Calculated properties

NaCl-type calcium telluride by r²SCANh => calculated smallest direct gap 3.64 eV, calculated E_gap with SO coupling 2.19 eV, ρ_calc 4.29 g/cm^3, energy relative to competing phases -1026 meV atom⁻¹; vs expt.: optical gap 4.1 eV, density 4.33 g/cm³ (B1)
tetragonal AgHg2GaS4 (space group I-42m, #121) by TASK => calculated VBM–CBM gap 1.13 eV
orthorhombic Ba2SrOs3Ir3B6 (space group Cmme, #67) by r2SCAN meta-GGA => ρ_calc 9.85 g/cm^3, energy relative to competing phases 29 meV atom⁻¹, energy of cohesion 6.36 eV/atom, density of states at the Fermi level 0.43 per eV per atom
orthorhombic copper antimony ditelluride (CuSbTe2) (space group Pnma, #62), (015) face by r2SCAN meta-GGA => surface energy σ 0.22 J/m^2
rhombohedral CaCdSe2 (space group R-3m, #166) by r²SCAN+rVV10 => ρ_calc 5.32 g/cm^3, energy relative to competing phases 56 meV atom⁻¹, energy of cohesion 3.71 eV/atom
ZnIn2HfN4 (space group Pmn21) by r²SCAN+rVV10 => ρ_calc 7.66 g/cm^3, energy relative to competing phases 57 meV atom⁻¹, energy of cohesion 4.74 eV/atom
hexagonal SrAs (space group P-62m, #189) by r²SCAN+rVV10 => cell volume per atom 30.6 Å^3/atom
monoclinic ZrNbWO6(AsO4) (space group P2, #3), carriers: holes by HSE06 with spin-orbit coupling where it matters, averaged at 300 K, over all directions => avg. mh* at the HSE06 level 0.61 m₀
YAsO3 (space group P21/c) by r2SCAN meta-GGA => bulk elastic modulus 97 GPa
triclinic Ca4Al2Ge2O10(O2) (space group P1, #1) by r²SCAN+rVV10 => elastic shear modulus 70 GPa, Young's modulus of elasticity 179 GPa
tetragonal SrW4C4 (space group I4/m, #87) by r2SCAN meta-GGA => total magnetic moment per atom 0.00 μB/atom
monoclinic Cs2BaPbF6 (space group P2_1/c, #14) by r2SCAN meta-GGA => bulk elastic modulus 39 GPa
cubic V2W (space group Fd-3m, #227), (331) face by r2SCAN meta-GGA => work function 3.92 eV
orthorhombic TbAlB4 (space group Pbam, #55) by r2SCAN meta-GGA => cell volume per atom 10.2 Å^3/atom
tetragonal K8Ag4InAl3As8 (space group P-42m, #111) by r²SCAN+rVV10 => E_f -0.48 eV/atom
monoclinic Sc5Ta2B12 (space group C2/m, #12), (001) face by r2SCAN meta-GGA => surface energy σ 1.21 J/m^2
tetragonal Re2GaAlSi2 (space group P4mm, #99) by HSEsol => calculated smallest direct gap 1.45 eV, calculated E_gap with SO coupling 0.73 eV, ρ_calc 10.97 g/cm^3, energy relative to competing phases -7 meV atom⁻¹
hexagonal GaAl2C (space group P6_3/mmc, #194) by r2SCAN meta-GGA => total magnetic moment per atom 0.00 μB/atom
Cs3KSnO4 (space group P21/c), temperature: 300 by r2SCAN meta-GGA => largest principal value of the r2SCAN BTE lattice thermal conductivity tensor at 300 K 0.64 W m⁻¹ K⁻¹, isotopically pure average lattice thermal conductivity at 300 K (r2SCAN, BTE) 0.61 W m⁻¹ K⁻¹, four-phonon contribution to the total scattering rate of heat-carrying phonons at 300 K (BTE, r2SCAN) 14.0 %, phonon mean free path at which the normalized cumulative κL reaches 0.5 (BTE with r2SCAN, T = 300 K) 12.9 nm, lattice thermal conductivity along the a axis at 300 K from the Boltzmann transport equation with r2SCAN 0.57 W m⁻¹ K⁻¹, component of the lattice thermal conductivity tensor along b at 300 K (DFT-r2SCAN, BTE) 0.62 W m⁻¹ K⁻¹
tetragonal ThFeCoSi2 (space group I-4m2, #119) by DFT (PBEsol) => cell volume per atom 15.2 Å^3/atom
marcasite-type RuTe2 (space group Pnnm), temperature: 300, bands: hse06, carriers: electrons, doping: 19 by phonons at Γ and the response to a field (r²SCAN) => static relative permittivity supplied to AMSET 24.0, polar phonon effective energy ħω_eff 29 meV
triclinic Y8Cu7MgO20 (space group P1, #1) by r²SCAN+U => ρ_calc 5.28 g/cm^3, energy relative to competing phases 30 meV atom⁻¹
rhombohedral Ag2Au2Sn (space group R-3m, #166) by r²SCAN+rVV10 => total magnetic moment per atom 0.00 μB/atom
tetragonal AgCdSbSe4 (space group I-4, #82) by r²SCAN+rVV10 => elastic shear modulus 15 GPa, Young's modulus of elasticity 39 GPa
orthorhombic Li2Fe4B5 (space group Fmmm, #69) by DFT (PBEsol) => ρ_calc 4.92 g/cm^3, energy relative to competing phases 234 meV atom⁻¹, density of states at the Fermi level 0.44 per eV per atom
tetragonal Cu5V2O8 (space group P-4, #81) by r²SCAN+U => largest atomic magnetic moment 0.29 μB, magnetization 0.06 T, spin polarization ratio at the Fermi energy (absolute value) 100 %, energy gain of the FM state over the most stable alternative spin configuration 5 meV per magnetic atom
tetragonal Fe2IrAu5 (space group P4/mmm, #123) by r2SCAN meta-GGA => bulk elastic modulus 170 GPa
NiSiTe (space group Pbca) by r2SCAN meta-GGA => bulk elastic modulus 103 GPa
orthorhombic Er5Hg2Te2 (space group Cmce, #64) by r²SCAN+rVV10 => ρ_calc 10.37 g/cm^3, energy relative to competing phases -9 meV atom⁻¹, density of states at the Fermi level 0.43 per eV per atom
orthorhombic hafnium germanate (HfGeO4) (space group Cmmm, #65) by r2SCAN meta-GGA => ρ_calc 7.96 g/cm^3, energy relative to competing phases 119 meV atom⁻¹, energy of cohesion 6.31 eV/atom
FeAl3O6 (space group R3), temperature: 300 by r²SCAN+U => r2SCAN+U BTE 4ph share of heat-carrying phonon scattering at T = 300 K 2.7 %, MFP above which phonons contribute half of κL at 300 K from the Boltzmann transport equation with r²SCAN+U 68.4 nm
monoclinic SnOF2 (space group C2/c, #15) by r2SCAN meta-GGA => ρ_calc 5.27 g/cm^3, energy relative to competing phases 44 meV atom⁻¹, energy of cohesion 4.26 eV/atom; vs expt.: SnOF2 (cubic): density 4.77 g/cm³